compound & space group & measured & theory & result \\
\hline
CdSiO3 (cadmium metasilicate) & Ibam & CdSiO3 (P21/c): band gap = 5.1 eV (powder, 10 K, synchrotron UV-VUV luminescence excitation edge) & r²SCAN & calculated VBM–CBM gap 3.13 eV \\
PbHfSr4O8 & P2/m & - & HSE & highest Γ-point phonon frequency of the simulation cell 635.4 cm^-1; energy of mixing ΔE_mix (reference states: Sr2HfO4 and Sr2PbO4, both in space group Pbam) 4.450 meV/atom \\